Within r2SCAN meta-GGA, Pt3Hf2Se10 in P-3m1, trigonal is found to have a DOS within ~0.4 eV of E_F of 0.130 states/eV per atom.
Within SevenNet-l3i5 (machine-learned potential), BiGaPd3S2 in R-3m, rhombohedral (biaxial ε_∥ = -1.5%, (10-10) plane) is found to have a volume of 19 Å3/atom.
Within GW (G0W0 from PBE), CoVSi in F-43m, cubic (+1% [001] uniaxial strain) is found to have a theoretical E_g of 0.8 eV.
Al2ScLuO6 in P4/mmm, tetragonal was studied in DFT (PBE), where its theoretical E_g equals 1.9 eV.
CrCoAs in P4/nmm (+4.5% biaxial strain in the (001) plane) was studied in DFT-LDA, where its cell parameter a equals 3.671 Å, its unit-cell edge length c equals 5.673 Å, its calculated density equals 8.072 g/cm³, its average distance from each atom to its closest neighbor equals 2.349 Å, its smallest first-neighbour distance of arsenic equals 2.348 Å and its distance from arsenic to the furthest atom in its first coordination sphere equals 2.626 Å.
ordered W0.25Mo0.75Se2 in P-6m2, hexagonal (biaxial ε_∥ = +1%, (0001) plane) was studied in rev-vdW-DF2, where its cell parameter a equals 3.336 Å, its unit-cell edge length c equals 25.96 Å, its calculated density equals 7.327 g/cm³, its average distance from each atom to its closest neighbor equals 2.548 Å, its smallest first-neighbour distance of molybdenum equals 2.546 Å and its distance from molybdenum to the furthest atom in its first coordination sphere equals 2.546 Å.
Within DFT (PBEsol), a two-dimensional crystal of VAlTe4 (remark: not the ground state) is found to have a cell parameter a of 3.316 Å, a cell length b of 6.967 Å, an average distance from each atom to its closest neighbor of 2.710 Å, a thickness d from the bottommost to the topmost atom of 3.506 Å, a smallest first-neighbour distance of vanadium of 2.672 Å and a distance from vanadium to the furthest atom in its first coordination sphere of 2.737 Å.
SnCdHgSe2S2 in C2, monoclinic was studied in PET-OMAD-S (machine-learned potential), where its Voigt–Reuss–Hill shear modulus equals 13.33 GPa and its Young's modulus E in the Hill approximation equals 34.16 GPa.
Within r2SCAN meta-GGA, Co3Nb2O8 in C2/c is found to have a highest spin moment of any atom of 2.610 μB.
Measurements on CrSb (P63/mmc) at ambient pressure find a band gap of 0 eV (metallic, no gap). NiAs-type chromium antimonide (pressure: 5 GPa) was studied in DFT (PBEsol), where its theoretical E_g equals 0.0 eV.
Ag2AuRu in Pmm2, orthorhombic was studied in PET-OMat-S (machine-learned potential), where its frequency of the lowest Γ-point optical mode (negative values denote imaginary frequencies) equals 62.03 1/cm.
Within HSE06@PBE, PbZnSeTe in P3m1 is found to have a theoretical E_g of 1.0 eV.
TiNbC2 in P-6m2 was studied in DFT (PBE), where its DOS within ~0.2 eV of E_F equals 0.662 states/eV per atom and its average band velocity magnitude at E_F equals 2.819 10⁵ m/s.
Within DFT (PBEsol), Ti2PbBaO6 in Pmm2, orthorhombic (biaxial ε_∥ = +0.8%, (010) plane) is found to have a cell parameter a of 3.965 Å, a cell length b of 7.815 Å, a unit-cell edge length c of 4.123 Å, a calculated density of 6.970 g/cm³, an average distance from each atom to its closest neighbor of 2.041 Å and a smallest first-neighbour distance of lead of 2.509 Å.
Within DFT (PBE), TiNiNa2O4 in P2/m, monoclinic (biaxial ε_∥ = +1.5%, (100) plane) (remark: doubtful) is found to have a m_e* of 1.88 m_e.
Within DFT (PBEsol), Ni2PtCoFe6 in P4mm, tetragonal is found to have a volume of 12 Å3/atom.